compound  functional  calculated largest gap near EF [eV]  calculated E_gap (HOMO-LUMO) [eV]  observed
ilmenite-type magnesium metagermanate  vdW-DF-cx  4.042  4.042  MgGeO3 (Pbca): optical gap 5.68 eV (polycrystal, 295 K, diffuse reflectance)